Calculated properties

Al₄GaN₂P₃ [I-4m2], -0.8% (001) biaxial strain | r2SCAN | volume per atom: 15.7 A^3/atom
lead germanide PbGe [P3m1] | MACE-MPA-0 (machine-learned potential) | volume per atom: 32.3 A^3/atom
RhLaAsO [P4/nmm] | MACE-MPA-0 (machine-learned potential) | VRH shear modulus G: 42.08 GPa | modulus of elasticity (Hill average): 110.2 GPa | elastic modulus C11: 180.5 GPa | elastic modulus C12: 82.39 GPa | elastic modulus C13: 72.71 GPa | elastic modulus C33: 100.1 GPa
InCdPSe [R3m] | B3PW91 | calculated minimum vertical band gap: 1.602 eV
sodium calcium lanthanum hydride NaCaLaH₆ [P3] | PET-MAD-S 1.6 (machine-learned potential) (remark: without LO-TO splitting) | highest Γ-point phonon frequency: 1124 1/cm
Ag2HgGeS4 [I-42m], -2% biaxial strain in the (001) plane | r2SCAN (remark: without LO-TO splitting) | highest Γ-point phonon frequency: 382 1/cm
Nb2PdSi2 [Immm], +1.5% uniaxial strain along [100] | WC | density of states N(E) averaged over approximately E_F ± 0.2 eV: 0.336 states/eV per atom | strain energy per atom: 2.306 meV atom⁻¹ | axial stress under uniaxial loading (tensile positive): 3.362 GPa
Pt2S3Te [P3m1] | HSE06+D3(BJ) (remark: doubtful: it relaxed to a cell whose proportions differ from the given one's by over 8%) | volume per atom: 18.1 A^3/atom
titanium nitride Ti₄N₃ [Cmmm], uniaxial strain ε = -0.75% along [010] | HSEsol | volume per atom: 10.3 A^3/atom
HfIrPdIn [F-43m] | HSE12s+SOC | volume per atom: 17.2 A^3/atom
scandium zirconium magnesium nitride ScZr₂MgN [P4/mmm], at the lattice parameters of ScZr₂ZnN | SG4 | lowest Γ-point phonon frequency excluding acoustic modes (imaginary reported as negative): 190.6 1/cm
barium silver copper arsenide Ba₂AgCuAs₂ [P-6m2] | AM05 | volume per atom: 25.8 A^3/atom
Ba-Mg-Ag-In compound BaMgAg₂In [I-4m2] | r2SCAN (remark: without LO-TO splitting) | highest Γ-point phonon frequency: 182 1/cm
PbHf₂SiO₈ [Cmm2] | r2SCAN (remark: without LO-TO splitting) | highest Γ-point phonon frequency: 802 1/cm
wurtzite BP, uniaxial strain ε = +1% along [11-20] | HSE06 | calculated band-gap energy: 1.80 eV [measured: unstrained BP (F-43m): band gap = 2.0 eV (300 K)]
WMoPt2 [P4/mmm] | PBEsol | formation energy per atom: -0.24 eV/atom